Calculated properties

| Compound | Symmetry | System | Method | Average volume per atom [Å³/atom] | experimental value |
|---|---|---|---|---|---|
| CsNiAl2Si | P4/nmm | - | r2SCAN+rVV10 | 21.1 | - |
| ordered CsLiSe0.5S0.5 | P-6m2 | - | HSE06 | 29.4 | - |
| I2Nb40Rb2Sb11Te4 | Imm2 | - | PBEsol | 21.3 | - |
| tin(IV) pyrophosphate (SnP2O7) | P-1 | - | r2SCAN+rVV10 | 13.2 | SnP2O7 (Pa-3): volume 14.04 Å³/atom (diffraction) |
| N8Sc5Ta2 | Cmcm | - | r²SCAN | 11.2 | - |
| KAlW2O8 | R-3m | - | r²SCAN | 18.8 | - |
| mercury (Hg) | Fm-3m | without spin polarization | r2SCAN+rVV10 | 24.7 | Hg (P21/c): volume 45.13 Å³/atom (diffraction) |
| Al16Hf16InNi31 | I-4m2 | - | r²SCAN | 14.0 | - |